Calculated properties

With r2SCAN+D4, we obtain for AlCsSe$_{2}$ (Ama2, No. 40) (remark: doubtful: it includes the strain energy of another functional's geometry) a ΔE$_{f}$ of -1.34 eV per atom.
With r2SCAN+SOC, we obtain for Zn$_{2}$ZrSc (P4/mmm, No. 123) a ΔE$_{f}$ of -0.37 eV per atom.
In the lab, BaAl2O4 (P63) shows a formation enthalpy of -3.441 eV/atom (298 K, Kubaschewski's thermochemical tables). With HSE06, we obtain for high-temperature hexagonal barium monoaluminate a ΔE$_{f}$ of -3.17 eV per atom.
With HSE06, we obtain for zircon-type scandium arsenate (I4$_{1}$/amd, No. 141) a ΔE$_{f}$ of -2.40 eV per atom.
With r²SCAN, we obtain for Cu$_{2}$Co (P$\bar{6}$m2, No. 187) a ΔE$_{f}$ of 0.08 eV per atom.
With r²SCAN, we obtain for SnAu$_{2}$Mg$_{4}$ (R$\bar{3}$m, No. 166) a ΔE$_{f}$ of -0.39 eV per atom.
With PBEsol, we obtain for AlGa$_{3}$B$_{4}$N$_{8}$ (P3m1, No. 156) a ΔE$_{f}$ of -0.67 eV per atom.
With HSE06, we obtain for FeZn2Al4Ga2 (Amm2) (remark: doubtful: it includes the strain energy of another functional's geometry) a ΔE$_{f}$ of 0.09 eV per atom.
Calculations on Y$_{2}$CaTe$_{3}$ (P$\bar{3}$m1, No. 164) with SevenNet-0 (machine-learned potential) yield a ΔE$_{f}$ of -1.46 eV per atom.
With r2SCAN+SOC, we obtain for La3AuS6 (P-1) (remark: doubtful: it includes the strain energy of another functional's geometry) a ΔE$_{f}$ of -1.89 eV per atom.
Calculations on HfV2B6 (P6/mmm) with PBEsol yield a ΔE$_{f}$ of -0.82 eV per atom.
With MACE-MPA-0 (machine-learned potential), we obtain for Ni$_{5}$Rh$_{6}$ (P$\bar{1}$, No. 2) a ΔE$_{f}$ of 0.04 eV per atom.
Calculations on Al$_{5}$Co$_{2}$Ru$_{3}$ (P2/m, No. 10) with PBEsol yield a ΔE$_{f}$ of -0.63 eV per atom.
In the lab, WO3 (P21/c) shows a formation enthalpy of -838.6 kJ/mol (298 K). With BEEF-vdW, we obtain for monoclinic WO3 (P21/c) (remark: doubtful: it includes the strain energy of another functional's geometry) a ΔE$_{f}$ of -2.15 eV per atom.
Calculations on AgCuNa$_{4}$Cs$_{2}$O$_{4}$ (Cmmm, No. 65) with HSE06 yield a ΔE$_{f}$ of -1.02 eV per atom.
Calculations on MoNb$_{3}$Hf$_{2}$N$_{6}$ (Amm2, No. 38) with PBEsol yield a ΔE$_{f}$ of -1.31 eV per atom.
Calculations on Zn$_{2}$CuPdBa$_{4}$ (P$\bar{6}$m2, No. 187) with vdW-DF3-opt1 (remark: doubtful: it includes the strain energy of another functional's geometry) yield a ΔE$_{f}$ of -0.28 eV per atom.
Calculations on Mo$_{2}$W$_{3}$Ta$_{3}$ (Immm, No. 71) with HSE06 (remark: doubtful: it includes the strain energy of another functional's geometry) yield a ΔE$_{f}$ of -0.12 eV per atom.
Calculations on InMoCr$_{4}$V$_{6}$ (Immm, No. 71) with SevenNet-l3i5 (machine-learned potential) yield a ΔE$_{f}$ of -0.01 eV per atom.
With AM05, we obtain for AlGaNiRu (Pmmm, No. 47) a ΔE$_{f}$ of -0.57 eV per atom.
Calculations on Mo$_{3}$Ti$_{4}$ (Cm, No. 8) with LDA (remark: doubtful: it includes the strain energy of another functional's geometry) yield a ΔE$_{f}$ of -0.10 eV per atom.
Calculations on Al$_{2}$CuTi$_{6}$ (P$\bar{6}$2m, No. 189) with r2SCAN+SOC yield a ΔE$_{f}$ of -0.23 eV per atom.
Calculations on CdYCsBr$_{6}$ (P312, No. 149) with SOGGA (remark: doubtful: it includes the strain energy of another functional's geometry) yield a ΔE$_{f}$ of -1.65 eV per atom.
With SevenNet-0 (machine-learned potential), we obtain for Zn$_{3}$Au$_{5}$PdMg$_{3}$ (Imm2, No. 44) (remark: doubtful: it relaxed to a cell whose proportions differ from the given one's by over 8%) a ΔE$_{f}$ of -0.47 eV per atom.
Calculations on RhZrAs (P$\bar{6}$2m, No. 189) with PET-OMat-S (machine-learned potential) yield a ΔE$_{f}$ of -0.98 eV per atom.
With r²SCAN, we obtain for RuRh2Pt (P4mm) a ΔE$_{f}$ of 0.00 eV per atom.
Calculations on IrScBaO$_{6}$ (P312, No. 149) with PBEsol yield a ΔE$_{f}$ of -1.97 eV per atom.
With r2SCAN+D3(BJ), we obtain for GaIn$_{4}$As$_{2}$Sb$_{3}$ (Imm2, No. 44) (remark: doubtful: it includes the strain energy of another functional's geometry) a ΔE$_{f}$ of -0.24 eV per atom.
With HSE06, we obtain for Mg4La5Al (P4/mmm) (remark: doubtful: it includes the strain energy of another functional's geometry) a ΔE$_{f}$ of -0.22 eV per atom.
Calculations on Sn$_{2}$Cd$_{4}$SeS$_{7}$ (Pm, No. 6) with MS2 (remark: doubtful: it includes the strain energy of another functional's geometry) yield a ΔE$_{f}$ of -0.52 eV per atom.
Calculations on CaSn2Te3 (P-3m1) with r2SCAN+rVV10 yield a ΔE$_{f}$ of -0.79 eV per atom.
Calculations on Fe$_{2}$NbTi$_{3}$ (P4/mmm, No. 123) with HSE06 (remark: doubtful: it includes the strain energy of another functional's geometry) yield a ΔE$_{f}$ of 0.03 eV per atom.